compound; space group; case; functional; result; lab value
Nb1 Sb1 Ti1; P4/nmm; -; HSE06 hybrid DFT; energy of formation -0.35 eV per atom; -
As1 Cu1 O4 Pb1; P-1; -; r2SCAN meta-GGA; static permittivity 12.9; -
H1 I2 K1; I4/mcm; -; PBEsol+D3(BJ); "hole mass (harmonic mean over directions) 0.661 m_e; shear modulus (Hill average) 7.22 GPa; Young's modulus (Hill average) 18.62 GPa; elastic constant C11 30.61 GPa; elastic constant C12 14.96 GPa"; -
Cd2 Ge1 Si1 Sr2; P4mm; -; r2SCAN meta-GGA; energy of formation -0.46 eV per atom; -
B1 Ca1 N3 Sr2; P4/mmm; -; HSE06 hybrid DFT; "lattice constant a 3.709 Å; lattice constant c 8.459 Å; density 3.827 g/cm³; mean distance to the nearest neighbour 1.978 Å"; -
Al1 Cu1 Se2; P4_2/m; biaxially strained by +1.5% in the (001) plane; r2SCAN meta-GGA; volume 27.1 Å³ per atom; unstrained Al1 Cu1 Se2 (I-42d): volume = 21.54 Å³/atom (diffraction)
Cd2 O6 P1 Y1; R-3; -; r2SCAN meta-GGA; "lowest optical phonon at the zone centre (negative if imaginary) 71.29 cm⁻¹; mean electronic relative permittivity 4.302; long-wavelength refractive index (mean over directions) 2.074; birefringence (extraordinary less ordinary index) -0.057"; -
SiO2; C2; -; MACE-MPA-0 (machine-learned potential); volume 15.9 Å³ per atom; SiO2 (P3221): volume = 12.56 Å³/atom (298 K, diffraction)